Formula & Space group & Case & Method & Result & measured \\
\hline
HgMg$_{6}$O$_{7}$ & Immm, No. 71 & - & PBEsol & formation energy per atom -2.38 eV/atom & - \\
WTeSe4 & P2/m & - & optB88-vdW & electronic DOS in a window of about ±0.4 eV centered on the Fermi energy 0.528 states/eV per atom; highest phonon frequency at q = 0 for the cell used in the calculation 215.7 cm-1 & - \\
PtCo$_{4}$ & I4/m, No. 87 & - & r2SCAN & net magnetization 1.62 μB/atom & - \\
Cd$_{4}$SrSe$_{2}$S$_{3}$ & Immm, No. 71 & - & PET-OMAD-S (machine-learned potential) & cell volume per atom 22.1 Å³/atom & - \\
Be$_{2}$Cd$_{2}$S$_{3}$Se & R3m, No. 160 & - & evGW0@r2SCAN & calculated E$_{g}$ 2.92 eV & - \\
Sn$_{2}$Sc$_{6}$SiTe$_{3}$ & C2/m, No. 12 & - & revTPSS & electronic DOS in a window of about ±0.4 eV centered on the Fermi energy 0.318 states/eV per atom & - \\
α-Pt$_{2}$Si & - & -2% strain applied along the [001] axis & PBEsol & lowest optical phonon frequency at Γ (imaginary shown as negative) 148.8 cm-1; phonon contribution to the basal-plane electrical resistivity at 300 K 4.944 μΩ cm; phonon contribution to the c-axis resistivity at 300 K 3.952 μΩ cm; electron-phonon interaction constant lambda 0.289; 300 K electron mean free path 35.78 nm & Pt2Si (I4/mmm): resistivity 35.2 μΩ cm (film, 295 K, four-point probe) \\
SrBa$_{2}$O$_{3}$ & Cmcm, No. 63 & - & PBEsol & G$_{H}$ 33.77 GPa; Young's modulus (Voigt–Reuss–Hill average) 88.61 GPa; highest phonon frequency at q = 0 for the cell used in the calculation 442.7 cm-1; formation energy referenced to the P63/mmc phases of BaO and SrO 14.32 meV atom⁻¹; Poisson's ratio (Hill) 0.312; polycrystalline longitudinal sound velocity 4.516 km/s & - \\
TaScO$_{4}$ & I$\bar{4}$m2, No. 119 & - & r2SCAN & calculated E$_{g}$ 3.21 eV & - \\
BiPbAu & F$\bar{4}$3m, No. 216 & keeping the AuSnBi lattice & r2SCAN & electronic DOS in a window of about ±0.2 eV centered on the Fermi energy 0.350 states/eV per atom; mean Fermi speed 8.451 10⁵ m/s & - \\
SrAg2SiSe4 & I-42m & - & PBEsol & electronic DOS in a window of about ±0.2 eV centered on the Fermi energy 0.012 states/eV per atom & - \\
Cu$_{2}$Lu & Fd$\bar{3}$m, No. 227 & - & rMS-RPBEl & electronic DOS in a window of about ±0.2 eV centered on the Fermi energy 0.699 states/eV per atom & - \\